{"formula": "Bi4 Pb7 Se13", "sg": "C2/m", "experiment": "a = 13.991, b = 4.262, c = 23.432 Å (300 K, on the paper's own axes)", "xc": "vdW-DF3-opt2", "unit-cell parameter a [Å]": 14.146, "unit-cell edge length b [Å]": 4.242, "c-axis lattice parameter [Å]": 23.646, "lattice angle β [degrees]": 96.80}
{"formula": "Gd1 H2 N1 O5", "sg": "P21", "xc": "PBE+D3", "unit-cell parameter a [Å]": 6.353, "unit-cell edge length b [Å]": 3.739, "c-axis lattice parameter [Å]": 7.730, "lattice angle β [degrees]": 96.42}
{"formula": "hexagonal Laves phase HfAl2", "experiment": "a = 5.244 Å (MgZn2 type (C14))", "xc": "B3LYP", "unit-cell parameter a [Å]": 5.263, "c-axis lattice parameter [Å]": 8.740}
{"formula": "vacancy-ordered double perovskite Cs2SnBr6", "sg": "Fm-3m", "experiment": "a = 10.8 Å", "xc": "hybrid DFT (HSE06)", "unit-cell parameter a [Å]": 11.152}
{"formula": "beryllium hexaaluminate", "sg": "P21/c", "xc": "rVV10", "unit-cell parameter a [Å]": 9.034, "unit-cell edge length b [Å]": 14.003, "c-axis lattice parameter [Å]": 9.674, "lattice angle β [degrees]": 90.02}
{"formula": "Ge1 Te4 Zr1", "sg": "Cmc21", "experiment": "a = 3.986, b = 15.95, c = 11.021 Å (orthorhombic layered, single crystal XRD, on the paper's own axes)", "xc": "hybrid DFT (HSE06)", "unit-cell parameter a [Å]": 3.998, "unit-cell edge length b [Å]": 16.848, "c-axis lattice parameter [Å]": 11.014}
{"formula": "Ba2 O15 P5 Rb1", "sg": "Pc", "xc": "DFT (PBEsol)", "unit-cell parameter a [Å]": 8.692, "unit-cell edge length b [Å]": 7.325, "c-axis lattice parameter [Å]": 13.897}
{"formula": "Co3 Lu1", "sg": "R-3m", "experiment": "a = 4.955, c = 24.101 Å (PuNi3 type, X-ray diffraction)", "xc": "r2SCAN+D3", "unit-cell parameter a [Å]": 4.938, "c-axis lattice parameter [Å]": 23.503}
{"formula": "γ(H)-Bi2MoO6", "xc": "r2SCAN+rVV10", "unit-cell parameter a [Å]": 17.162, "unit-cell edge length b [Å]": 22.404, "c-axis lattice parameter [Å]": 5.554, "lattice angle β [degrees]": 90.45}
{"formula": "ordered In0.5Al0.5P", "sg": "I-42d", "xc": "optB88-vdW", "unit-cell parameter a [Å]": 5.721, "c-axis lattice parameter [Å]": 11.382}
{"formula": "B2 MgAg", "sg": "Pm-3m", "experiment": "a = 3.32 Å (B2)", "xc": "DFT (r2SCAN)", "unit-cell parameter a [Å]": 3.299}
{"formula": "LiNbO3-type lithium tantalate", "experiment": "a = 5.143, c = 13.756 Å (single crystal)", "xc": "rVV10", "unit-cell parameter a [Å]": 5.187, "c-axis lattice parameter [Å]": 13.960}